Crystal  Space group  System  Theory  Remark  Cell volume per atom [Å^3/atom]  experimental value
gaspéite (nickelous carbonate)  -  spin-unpolarized  DFT (r2SCAN)  -  8.8  NiCO3 (R-3c): volume = 9.05 Å³/atom (diffraction)
Ge2As2STe4  R3m  -  rev-vdW-DF2  -  26.7  -
Li3TaO4 (trilithium tantalate)  Pmn21  [001] axis strained uniaxially by -0.5%  DFT (r2SCAN)  -  11.1  unstrained Li3TaO4 (C2/c): volume = 9.39 Å³/atom (diffraction)
InSc3O6  Cm  -  DFT-PBE  -  12.7  -
LaGdV2O6  P4/mmm  -  DFT (r2SCAN)  not the ground state  11.6  -
Mg2Zn4SSe5  P3m1  -  DFT (LDA)  -  22.9  -
Mg3F2Br4  I4/mmm  +1.2% isotropic strain within the (001) plane  DFT-PBEsol  -  25.6  -
PtNiGe  I-4m2  -0.75% isotropic strain within the (001) plane  DFT-PBE  -  15.4  -
CsTlBr3  Pm-3m  -  DFT-PBEsol  -  38.0  -
full-Heusler MnCo2Sb  -  -  SevenNet-0 (machine-learned potential)  -  13.6  -
MnFeP2  Cm  -  PET-OMat-S (machine-learned potential)  -  11.6  -
ZrSnSSe3  P3m1  -1.2% isotropic strain within the (0001) plane  SevenNet-l3i5+D3(BJ) (machine-learned potential)  -  24.4  -
AlBN2  P-3m1  at a pressure of 8 GPa  rev-vdW-DF2  -  10.5  -
MnCoTe2  P-3m1  -  DFT-PBEsol  doubtful: it relaxed to a cell whose proportions differ from the given one's by over 8%  18.4  -
ordered Cd0.8Hg0.2S  R3m  -  PW91  -  26.3  -
In2O  Pn-3m  -  revPBE  -  23.1  -
Si2CGe  Cm  [100] axis strained uniaxially by +1.2%  DFT (LDA)  -  14.7  -
W6Ir5Pt  Pmm2  at a pressure of 10 GPa  DFT-PBEsol  -  14.4  -
SiPb  P63mc  -  DFT-PBE  -  31.0  -
TiNb2S4Se2  P-3m1  -  PBE+D3(BJ)  -  19.0  -
Cd2Mg6S5Se3  P3m1  -  PET-OMAD-S+D3(BJ) (machine-learned potential)  -  23.6  -
ordered GaP0.5Sb0.5  P-4m2  P-4m2 ordered phase, 33% dissimilar pairs  DFT-PBEsol  -  24.0  -
CsW2O6  Fd-3m  -1.5% biaxial strain in the (001) plane  PET-MAD-S 1.6 (machine-learned potential)  -  15.0  -
InAl5Sb6  P31m  -1.2% isotropic strain within the (10-10) plane  MACE-MPA-0+D3(BJ) (machine-learned potential)  -  29.4  -